{"formula": "Cr4W4Ta", "sg": "I4/mmm", "case": "at 12 GPa", "xc": "r2SCAN+rVV10", "D(E) averaged from about 0.2 eV below to about 0.2 eV above EF [states/eV per atom]": 0.490}
{"formula": "Cu3N", "sg": "Pm-3m", "case": "-1.6% biaxial strain in the (110) plane", "xc": "PET-OMAD-S+D3(BJ) (machine-learned potential)", "atomic volume [Å3/atom]": 12.8, "experimental value": "unstrained Cu3N (Pm-3m): volume 13.87 Å³/atom (diffraction)"}
{"formula": "ordered Hg0.5Cd0.5Se0.5Te0.5", "sg": "P3m1", "case": "+2.4% uniaxial strain along [1-100]", "xc": "PBEsol", "energy relative to the unstrained structure [meV atom⁻¹]": 1.942, "uniaxial tensile stress (negative in compression) [GPa]": 0.918}
{"formula": "Ru6PdPtSi4", "sg": "Pm", "xc": "PBEsol", "D(E) averaged from about 0.4 eV below to about 0.4 eV above EF [states/eV per atom]": 0.739}
{"formula": "CuPt5P", "sg": "P4/mmm", "case": "+0.75% biaxial strain in the (001) plane", "xc": "r2SCAN", "atomic volume [Å3/atom]": 15.0}
{"formula": "SnMnSr", "sg": "P4/nmm", "case": "at 0.5 GPa", "xc": "HSE06", "calculated E_gap [eV]": 0.23}
{"formula": "Ga2V", "sg": "P6_222", "xc": "MACE-MPA-0 (machine-learned potential)", "remark": "doubtful: the cell is unstable against strain in DFT", "C44 [GPa]": 24.03, "Poisson's ratio (Voigt–Reuss–Hill average)": 0.343, "longitudinal sound speed in the polycrystalline material [km/s]": 5.083, "polycrystalline transverse sound velocity [km/s]": 2.487, "Debye temperature (elastic) [K]": 336.9}
{"formula": "HfMg4SiO8", "sg": "P3m1", "xc": "rSCAN", "remark": "doubtful: it includes the strain energy of another functional's geometry", "formation energy from the elements [eV per atom]": -3.00}